{"formula": "rhombohedral AuCo2CuO4", "sg": "R-3m", "case": "temperature: 300", "xc": "r²SCAN+U", "κph ∥ c (300 K, BTE, r2SCAN with Hubbard U) [W/m·K]": 43.22}
{"formula": "CuBe3AlO5", "sg": "R3m", "case": "temperature: 300, grain: 20", "xc": "r²SCAN+U", "κph ∥ c (300 K, BTE, r2SCAN with Hubbard U) [W/m·K]": 34.11}
{"formula": "orthorhombic sodium cuprate(III)", "sg": "Pnnm", "case": "temperature: 300", "xc": "r²SCAN+U", "κph ∥ c (300 K, BTE, r2SCAN with Hubbard U) [W/m·K]": 35.90}
{"formula": "layered lithium cobalt oxide", "sg": "R-3m", "case": "temperature: 300", "expt.": "thermal conductivity = 4 W/(m K) (polycrystal, 280 K, steady-state)", "xc": "r²SCAN+U+rVV10", "κph ∥ c (300 K, BTE, r2SCAN with Hubbard U) [W/m·K]": 9.83}
{"formula": "monoclinic Cu2PbO2", "sg": "C2/c", "case": "temperature: 300", "xc": "r²SCAN+U", "κph ∥ c (300 K, BTE, r2SCAN with Hubbard U) [W/m·K]": 2.64}
{"formula": "trigonal ZnCuAsO4", "sg": "P31", "case": "temperature: 300", "xc": "r²SCAN+U", "κph ∥ c (300 K, BTE, r2SCAN with Hubbard U) [W/m·K]": 0.59}
{"formula": "2H-CuInO2", "sg": "P63/mmc", "case": "temperature: 300, grain: 50", "xc": "r²SCAN+U", "κph ∥ c (300 K, BTE, r2SCAN with Hubbard U) [W/m·K]": 40.55, "fraction of bulk lattice thermal conductivity retained at a grain size of 50 nm (300 K, r2SCAN+U) [%]": 32}
{"formula": "monoclinic WTa2HfCu2O11", "sg": "C2/c", "case": "temperature: 300", "xc": "r²SCAN+U", "κph ∥ c (300 K, BTE, r2SCAN with Hubbard U) [W/m·K]": 2.93}
{"formula": "orthorhombic V2Hf2O9", "sg": "Cmce", "case": "temperature: 300", "xc": "r²SCAN+U", "κph ∥ c (300 K, BTE, r2SCAN with Hubbard U) [W/m·K]": 2.78}
{"formula": "cubic Co2HgO4", "sg": "Fd-3m", "case": "temperature: 300", "xc": "r²SCAN+U", "κph ∥ c (300 K, BTE, r2SCAN with Hubbard U) [W/m·K]": 11.13}
{"formula": "SnWO4", "sg": "Pnna", "case": "temperature: 300", "xc": "r²SCAN+U", "κph ∥ c (300 K, BTE, r2SCAN with Hubbard U) [W/m·K]": 1.72}
{"formula": "tetragonal BeCu2O2", "sg": "I4/mmm", "case": "temperature: 300, grain: 20", "xc": "r²SCAN+U", "κph ∥ c (300 K, BTE, r2SCAN with Hubbard U) [W/m·K]": 28.49}